| crystal | space group | method | remark | volume [Å³/atom] | lab value |
|---|---|---|---|---|---|
| thallium tetrathiophosphate | Pnma, orthorhombic | r2SCAN+D4 | - | 27 | volume = 26.53 Å³/atom (diffraction) |
| MgCr2O4 | Fd-3m | optB86b-vdW | - | 10 | volume = 10.33 Å³/atom (diffraction) |
| chromous fluoride | P2₁/c, monoclinic | revPBE+D3 | D3 may have made this false | 13 | volume = 12.96 Å³/atom (diffraction) |
| CdI2-type cobaltous bromide | - | vdW-DF2 | - | 27 | - |
| tricesium arsenide | P6₃cm, hexagonal | LAK | - | 49 | volume = 46.77 Å³/atom (293 K, diffraction) |
| antimony arsenide | R3m, rhombohedral | rVV10 | - | 28 | SbAs (R-3m): volume = 25.35 Å³/atom (diffraction) |
| chalcopyrite lithium indium ditelluride | - | DFT-HSE06 | - | 33 | - |
| thorium monosilicide | Pnma, orthorhombic | DFT-PBEsol | - | 24 | volume = 24.08 Å³/atom (diffraction) |
| NaSc(SeO₃)₂ | Pnma, orthorhombic | revPBE+D3 | - | 14 | volume = 14.24 Å³/atom (298 K, diffraction) |
| NbAu₂ | P6/mmm, hexagonal | r2SCANh | - | 17 | volume = 16.89 Å³/atom (diffraction) |
| Fe2MnGa | Fm-3m | r2SCAN+D3 | - | 13 | - |
| C40 VSi2 | P6422 | PET-OMat (a learned potential that was trained on PBE), at its own relaxed structure and not DFT's | - | 13 | volume = 12.82 Å³/atom (diffraction) |